Calculated properties

DFT-r2SCAN gives NaRa3SbO6 (No. 15) a magnetic moment of 0.00 μB per atom.
DFT-r2SCAN gives the (11-21) facet of Mg2In (No. 189) a surface energy σ of 0.62 J m-2.
DFT-PBEsol predicts that Al4AsSb3 on AlGaSb2 at −1% strain, anion first has a barrier strain magnitude of 0.603 %.
HSE06 with PBEsol spin-orbit shift gives (N, Ag)-codoped Cu2O (10^15 and 10^20.7 cm⁻³, respectively) grown at 1100 °C and an anion share of 0.85 an acceptor transition level relative to the VBM of 0.535 eV.
HSE06+D3 gives Cd2Ga2S5 (No. 5) a formation energy per atom of -0.79 eV atom⁻¹.
Our DFT code (PBE) with saddles predicts that 4 nm of TiN with Σ5(210) boundaries lined with Zr has a decimal logarithm of the life in hours of -0.35, a copper solution energy E_sol of 0.170 eV, an Em(Cu) of 0.892 eV and an excess energy per unit grain boundary area of 1.56 J m-2.
VASP (PBEsol with hybrid band edges) predicts that boron-doped 4H-SiC with a doping concentration of 10^17.5 cm⁻³, grown at 2200 °C, an anion share of 0.9 and a hydrogen pressure of 10^−1 bar (remark: hydrogen from H2 or its compound with the anion, whichever gives it the lower chemical potential) has a log10 p (cm^-3) of 15.42, a decimal logarithm of the compensation charge density in cm⁻³ of 15.19 and a supersaturation in energy terms of -1.39 eV.
Our DFT code (PBEsol) gives In2O3: In2O3 with 3 O and 1 H added, in charge state −1, structure 56dfc8 an E − E_initial of 0.07 eV.
DFT-r2SCAN predicts that CH3|Si2|Cl at +1.5% strain with 23×10¹² electrons per cm² has a V_gate of 3.64 V and a capacitance-equivalent thickness (CET) of 1.62 nm.
r2SCAN+D4 gives BiScO3 (R-3) a cell volume per atom of 15.4 Å^3/atom. When BiScO3 (C2) is measured, the volume is 13.73 Å³/atom (diffraction).
PBEsol against the same mixture gives FeTiTe (No. 216) (compare: mixture) a formation energy with respect to competing phases (PBEsol) of -63 meV per atom.
DFT-PBE predicts that V7Pt (No. 139) has a magnetic moment of 0.00 μB per atom.